{"compound": "Ba2SnTiO6", "space_group": "Pmm2", "method": "MACE-MPA-0 (machine-learned potential)", "volume [Å³/atom]": 14}
{"compound": "chalcopyrite CdGeP2", "space_group": "I-42d", "method": "r²SCAN", "volume [Å³/atom]": 22, "measured": "volume = 22.15 Å³/atom (diffraction)"}
{"compound": "Bi2Se3", "space_group": "Pnma", "method": "GFN1-xTB (tight binding)", "volume [Å³/atom]": 25, "measured": "volume = 28.11 Å³/atom (diffraction)"}
{"compound": "CoNiGeSi", "space_group": "P21", "system": "-1.5% biaxial strain in the (010) plane", "method": "GGA-PBEsol", "volume [Å³/atom]": 11}
{"compound": "InY2N3", "space_group": "P-3m1", "method": "GGA-PBEsol", "volume [Å³/atom]": 14}
{"compound": "cristobalite-type BPO4", "system": "uniaxial strain ε = -0.5% along [110]", "method": "r²SCAN", "volume [Å³/atom]": 10, "measured": "unstrained BPO4 (I-4): volume = 10.38 Å³/atom (diffraction)"}
{"compound": "AlTa4Te4Se4", "space_group": "F-43m", "method": "MACE-MPA-0 (machine-learned potential)", "volume [Å³/atom]": 26}
{"compound": "ZnCdTe2", "space_group": "P3m1", "method": "GGA-PBE", "volume [Å³/atom]": 33}
{"compound": "TiSi3C4", "space_group": "P3m1", "system": "pressure: 4.5 GPa", "method": "GGA-PBEsol", "volume [Å³/atom]": 11}
{"compound": "PbGe3Te4", "space_group": "Cm", "method": "PET-OMat-S (machine-learned potential)", "volume [Å³/atom]": 30}
{"compound": "MnCu7Sb4", "space_group": "Amm2", "system": "-2% uniaxial strain along [001]", "method": "GGA-PBE", "volume [Å³/atom]": 17}
{"compound": "Cd2AsCl", "space_group": "P3m1", "system": "+2% (0001) biaxial strain", "method": "PET-OMat-S (machine-learned potential)", "volume [Å³/atom]": 32}